DFT results

With DFT-r2SCAN, we obtain for Cs20K6Si6O25 (space group P1) a volume per atom of 24.9 Å³ per atom.
With DFT-r2SCAN, we obtain for lanthanum sulfide bromide (LaSBr) (space group P2$_{1}$/c) a volume per atom of 30.1 Å³ per atom.
Calculations on SrZnCl$_{4}$ (space group I4$_{1}$/a) with r2SCAN+rVV10 yield a volume per atom of 24.9 Å³ per atom.
With r2SCAN+rVV10, we obtain for Ir$_{4}$Cd$_{2}$B$_{3}$ (space group Amm2) a volume per atom of 12.9 Å³ per atom.
Calculations on Li$_{2}$Er$_{8}$H$_{8}$S$_{9}$ (space group P6$_{3}$/mmc) with DFT-r2SCAN yield a volume per atom of 14.5 Å³ per atom.
In the lab, Li3GaN2 (Ia-3) shows a volume of 9.20 Å³/atom (diffraction). With DFT-r2SCAN, we obtain for Li3GaN2 (space group Ia-3) a volume per atom of 9.1 Å³ per atom.
Calculations on BaLaGa (space group Cmcm) with r2SCAN+rVV10 yield a volume per atom of 38.5 Å³ per atom.
Calculations on delafossite YCuO$_{2}$ (space group R-3m) with r2SCAN+rVV10 yield a volume per atom of 15.2 Å³ per atom.